DFT results

When Sc2HfN3 (Immm, #71) is calculated with DFT-PBEsol, the volume per atom is 11.2 A^3/atom.

When Sr2AgAuCu2Si4 (C222) is calculated with vdW-DF-cx, the volume per atom is 18.4 A^3/atom.

As measured, unstrained HgSe (F-43m) has a volume of 27.98 Å³/atom (diffraction). When mercury(II) selenide (HgSe) (Pnma, #62) (-0.75% biaxial strain parallel to (100)) is calculated with PET-OMAD-S+D3(BJ) (machine-learned potential) (remark: doubtful: it relaxed to a cell whose proportions differ from the given one's by over 8%), the volume per atom is 24.7 A^3/atom.

When ZnHg2SeTe2 (P3m1) is calculated with PET-OMat-S (machine-learned potential), the volume per atom is 32.4 A^3/atom.

When dihafnium silicide (Hf2Si) (I4/mcm, #140) (-1% strain applied along the [110] axis) is calculated with DFT-HSE06, the volume per atom is 18.6 A^3/atom.

We ran PET-MAD-S 1.6 (machine-learned potential) on CdZnSnSe4 (I-4, #82) (+2% biaxial strain parallel to (001)) and found that its volume per atom is 28.0 A^3/atom.

When tantalum diarsenide (TaAs2) (P-1, #2) is calculated with MACE-MPA-0 (machine-learned potential), the volume per atom is 18.2 A^3/atom.

When AgMn2GaTe4 (I-42m, #121) is calculated with DFT-HSE06, the volume per atom is 31.6 A^3/atom.

We ran WC on CsNa2LaI6 (R3, #146) and found that its volume per atom is 43.5 A^3/atom.

We ran DFT (LDA) on Hf3C2P (P-3m1, #164) and found that its volume per atom is 13.6 A^3/atom.

When Ba2Ge3Sn (Pmm2, #25) is calculated with DFT-PBEsol, the volume per atom is 29.1 A^3/atom.

When CsNa2P (R-3m, #166) is calculated with DFT-PBEsol, the volume per atom is 31.5 A^3/atom.